Computed values

Formula  Symmetry  System  Functional  Average volume per atom [Å3/atom]  measured
GaNb8  No. 69  -  r2SCAN+D3(BJ)  17  -
1T-HfSe2  No. 164  under uniaxial strain of +0.8% in the [1-100] direction  r2SCAN+D3(BJ)  25  -
K2NaIrH6  Fm-3m  -  r2SCAN  13  -
Cd6Te3S2Se  Cm  -  SevenNet-0 (machine-learned potential)  32  -
Mg2N2Sr  No. 164  under uniaxial strain of +1.5% in the [1-100] direction  PET-OMat-S (machine-learned potential)  15  -
monoclinic beta-MoO3  -  -  PET-OMat-S (machine-learned potential)  14  MoO3 (Pnma): volume 12.68 Å³/atom (diffraction)
ordered Sr1.5Ca1.5Ag2Zn  No. 12  -  PET-OMAD-S (machine-learned potential)  26  -
CCr3NV  No. 44  -  r2SCAN  10  -
H6OsTh  No. 166  -  MACE-MPA-0+D3(BJ) (machine-learned potential)  8  -
Ag2ZnSiS4  I-42m  -  r2SCAN  21  -
As2CdO6Pb  No. 146  -  LDA  15  -
Ge2MoNi2Pd  No. 99  -  r2SCAN  14  -
CuTi  No. 65  -  TPSS  14  CuTi (P4/mmm): volume 14.08 Å³/atom (diffraction)
D03 AlCu3  -  under uniaxial strain of +2% in the [001] direction  AM05  12  -
SrAuBi  P63/mmc  -  SCAN  29  volume 28.80 Å³/atom (diffraction)
Si4GeSn3  Cmm2  +3% biaxial strain in the (001) plane  PET-MAD-S 1.6 (machine-learned potential)  26  -
AsNiSb  No. 14  -  r2SCAN  19  -
IrSc4Zn3  No. 123  -  PET-OMat-S (machine-learned potential)  18  -
WN  Cm  -  AM05  11  WN (P-6m2): volume 10.23 Å³/atom (diffraction)
4Hb-S2Ta  -  -1.5% isotropic strain within the (11-20) plane  r2SCAN+D3(BJ)  19  unstrained S2Ta (Fmm2): volume 35.06 Å³/atom (diffraction)
ordered LiNbSe1.5Te0.5  No. 156  -  MS-PBEl  19  -
Ru2IrCuAl2  F222  -  SCAN+rVV10  14  -
RhSn2  Fm-3m  -  PET-OMAD-S (machine-learned potential)  21  RhSn2 (I4/mcm): volume 19.25 Å³/atom (diffraction)
CsZnAs  C2/m  at 2 GPa  r2SCAN  30  -
Zr3TiS8  R-3m  -  WC  22  -
Br6SrTh  No. 148  -  PET-MAD-S 1.6 (machine-learned potential)  38  -
In2Al3As3P2  R3m  at 1.5 GPa  MS-B86bl  24  -
ordered Mg0.25Cd0.5Zn0.25Te  No. 160  -  HSE06  33  -
In3Mg  No. 139  -  WC  24  -
L10 FePt  -  -  SevenNet-0 (machine-learned potential)  14  volume 13.70 Å³/atom (diffraction)
ClK  No. 63  -  PBEsol  38  ClK (Fm-3m): volume 31.15 Å³/atom (diffraction)
CuAl2-type NiTa2  No. 140  -  LDA  15  volume 15.55 Å³/atom (diffraction)